Calculated properties

GaAlO₃ in Pnma, orthorhombic; HSE06@PBE; calculated bandgap energy: 4.46 eV [lab value: GaAlO3 (alloy, R-3c): band gap = 6.45 eV (film, XPS energy-loss onset)]
Ba₃Y₂O₅F₂ in I4/mmm, tetragonal, constrained to the Ba₃In₂O₅F₂ lattice; PBE0; calculated minimum direct band gap: 5.465 eV
wurtzite InSb; DFT-PBE; mean atomic volume: 36.5 A^3/atom [lab value: InSb (F-43m): volume = 33.98 Å³/atom (diffraction)]
LaMnPb₂ in I4/mmm, tetragonal; DFT-PBEsol (remark: not the ground state); near-Fermi-level density of states (DOS, window half-width ≈ 0.2 eV): 0.781 states/eV per atom; spin polarization near the Fermi level: -18.76 %; maximum spin magnetic moment on a single atom: 3.834 μB
ordered Si₀.₇₅Ge₀.₂₅O₂ in Pmmm, orthorhombic, under uniaxial strain of +1% in the [100] direction; DFT (LDA); orientationally averaged effective hole mass (harmonic average): 1.259 m_e
HfSnO₄ in R3̄m, rhombohedral; DFT-r2SCAN; ΔEf: -2.73 eV/atom
L12 Ni3Fe in Pm-3m; DFT-PBE; mean atomic volume: 11.1 A^3/atom [lab value: volume = 11.14 Å³/atom (diffraction)]
ScBiSe₂Te, freestanding sheet; DFT-PBEsol; mean NN distance: 2.822 Å; thickness between the outermost atoms: 6.800 Å; lattice parameter along the a axis: 4.040 Å; average nearest-neighbor distance at the 6-coordinate Bi site: 2.951 Å
beta-tridymite SiO₂ in P6₃/mmc, hexagonal, -1% (0001) biaxial strain; DFT-PBEsol (remark: doubtful); orientationally averaged effective hole mass (harmonic average): 1.432 m_e
Cd3ZnTe2Se2 in Amm2, -2.4% uniaxial strain along [001]; GLLB-SC; orientationally averaged effective hole mass (harmonic average): 0.218 m_e
Al₄PN₃ in P4̄3m, cubic; optB86b-vdW; ΔEf: -1.08 eV/atom
ordered YIn₀.₅Ga₀.₅O₃ in P6̄m2, hexagonal, +3% (0001) biaxial strain; HSE06@PBE; calculated minimum direct band gap: 4.230 eV
MoSTe, sheet; DFT-r2SCAN; calculated bandgap energy: 0.20 eV
BiPCr₂O₆ in R3, rhombohedral; PET-OMat-S (machine-learned potential) (remark: not the ground state); lowest optical-branch frequency at the BZ center (negative for an imaginary mode): 113.1 cm^-1
KNCO in R3m, rhombohedral; DFT-PBEsol; lattice parameter along the a axis: 4.142 Å; c: 15.93 Å; crystal density: 1.707 g/cm3; mean NN distance: 1.599 Å
SrNi2Sb2 in P-4m2; DFT-PBE; crystal density: 6.659 g/cm3; mean NN distance: 2.681 Å; lattice parameter along the a axis: 3.510 Å; c: 9.077 Å; average nearest-neighbor distance at the 5-coordinate Ni site: 2.653 Å